Simulation summary

| Crystal | Space group | System | Theory | Remark | Result | measured |
|---|---|---|---|---|---|---|
| YTa2N4 | Cmcm | - | DFT (r2SCAN) | - | magnetic moment per atom 0.00 μB/atom | - |
| Zr8S | P63/mcm | - | r2SCAN, from the optical spectrum | - | intraband plasma frequency 1.74 eV | - |
| alpha-Zr₂N₂S | - | - | hybrid DFT (HSE06) | - | computed bandgap energy 1.43 eV | Zr2N2S (P63/mmc): optical gap = 2.9 eV (film, nanostructure, 99 nm, ellipsometry) |
| NbTeS₄ | No. 14 | - | r2SCAN, for the best-conducting or the mean polarisation | above a zero of ε1 at 2.31 eV that is too damped to count | lowest plasmon energy ħω_p (highest-conductivity or averaged polarization) 20.26 eV | - |
| Mg₂Zr₆N₇H | No. 225 | - | DFT (r2SCAN) | - | formation energy from the elements -1.60 eV atom⁻¹ | - |
| SmHgW₂O₈ | No. 2 | - | r2SCAN+rVV10 | - | formation energy from the elements -2.46 eV atom⁻¹ | - |
| PbTiO3 | R3m | - | r2SCANh, of the electrons alone, at long wavelengths | - | birefringence magnitude 0.158; index of refraction (n) 2.493 | PbTiO3 (tetragonal, P4mm): refractive index = 2.75 (at 589 nm) |
| CdTeO₃ | No. 61 | - | DFT (r2SCAN) | - | formation energy from the elements -1.19 eV atom⁻¹ | CdTeO3 (amorphous): formation enthalpy = -618 kJ/mol |
| half-Heusler ScNiSb | - | temperature: 300 | hybrid DFT (HSE06) | - | maximum directional lattice thermal conductivity κ_lat at T = 300 K (BTE with HSE06 force constants) 14.43 W/mK; HSE06-BTE average κ_lat at 300 K with no isotope scattering 14.94 W/mK; fraction of the scattering of heat-carrying phonons arising from four-phonon (4ph) processes in an HSE06 Boltzmann transport calculation at 300 K 4.0 %; thermal-conductivity-weighted median phonon mean free path at 300 K from HSE06 BTE calculations 43.6 nm; BTE-calculated a-axis lattice thermal conductivity κL at T = 300 K at the HSE06 level 14.43 W/mK; κL along b at 300 K (BTE, HSE06) 14.43 W/mK | thermal conductivity = 8.1 W/(m K) (295 K, measured total) |
| NaCaTa₂O₄F | No. 188 | - | hybrid DFT (HSE06) | - | computed direct gap Eg^dir 2.48 eV | - |
| In₄Se | No. 87 | (100) surface | r2SCAN+rVV10 | perhaps lowered by a distortion | γ_surf 0.35 J/m^2 | - |
| Cu2Mg5Cd3I18 | P321 | (10-11) surface | r2SCAN+rVV10 | perhaps lowered by a distortion | γ_surf 0.17 J/m^2 | - |